When Pr2Mn4Si3Ge in Amm2 is calculated with HSE06 hybrid DFT (remark: doubtful), the magnetic moment per atom is 1.85 μB/atom. When BaSr5O6 in P-62m, hexagonal is calculated with DFT (PBEsol), the average volume per atom is 17.1 Å³ per atom. When Sr2AgAl in P4/mmm, tetragonal is calculated with DFT-LDA (remark: doubtful), the electronic density of states near the Fermi level (within about 0.2 eV) is 0.675 states/eV per atom. When CaCuGe in P63/mmc, hexagonal is calculated with DFT (PBEsol), the average volume per atom is 19.5 Å³ per atom. When CaCuGe (Pna21) is measured, the volume is 19.46 Å³/atom (diffraction). We ran AM05 on RhNiCuSn in F-43m, cubic and found that its calculated bandgap is 0.00 eV. We ran GAM on SrInO6I in P312, trigonal and found that its average volume per atom is 15.3 Å³ per atom. We ran DFT (PBEsol) on CrPd2 in Fmmm, orthorhombic and found that its polycrystalline P-wave velocity is 5.381 km s⁻¹, its S-wave velocity of the polycrystalline material is 2.929 km s⁻¹ and its Debye temperature from elastic constants is 405.5 K. When TaRh2Zn in I4/mmm is calculated with PET-OMAD-S (machine-learned potential), the lowest zone-center optical phonon frequency (negative if imaginary) is 132.0 cm-1. When Hf5Cu in P4/mmm, tetragonal is calculated with r2SCAN meta-GGA, the average volume per atom is 20.5 Å³ per atom. We ran HSE06 hybrid DFT on Ca4Zn in I4/mmm, tetragonal and found that its elastic modulus C33 is 31.94 GPa, its elastic modulus C44 is 19.19 GPa, its polycrystalline Poisson's ratio ν (Hill average) is 0.190, its polycrystalline P-wave velocity is 4.501 km s⁻¹, its S-wave velocity of the polycrystalline material is 2.785 km s⁻¹ and its Debye temperature from elastic constants is 276.1 K. When K2LiIrH6 in P-3m1, trigonal is calculated with LDA+SOC (remark: without LO-TO splitting), the highest optical phonon frequency at Γ is 1994 cm-1. When Ta3V3Se4 in Amm2, orthorhombic is calculated with vdW-DF-C09 (remark: doubtful: it includes the strain energy of another functional's geometry), the heat of formation is -0.48 eV per atom.